First-principles data

Ag3BiMg2O6 (R-3c) | HSE06 | calculated direct band gap: 1.53 eV
LiAsF6 (R-3) | r2SCAN+rVV10 | mass per unit volume: 3.70 g/cc | energy relative to competing phases: -141 meV/atom | E_coh: 3.88 eV per atom
BeHgSe2 (I-42d) | r2SCANh, of the electrons alone, at long wavelengths | double refraction: 0.147 | refractive index: 2.716
Ti4AlN3 (P6_3/mmc) | PBEsol | bulk resistivity at room temperature: 42.9 micro-ohm cm; vs experiment: resistivity 261 μΩ cm (295 K, research group's compilation)